Simulation summary

Experimentally, Sn (I41/amd) has a volume of 27.05 Å³/atom (diffraction). PBEsol predicts that β-Sn has a volume per atom of 26.9 Å^3/atom.
PBEsol predicts that cubic NiP2 [Pa-3] has a polycrystalline longitudinal sound velocity of 7.708 km/s, a transverse sound velocity vt of the polycrystalline aggregate of 4.499 km/s and a Debye temperature derived from elastic moduli of 630.1 K.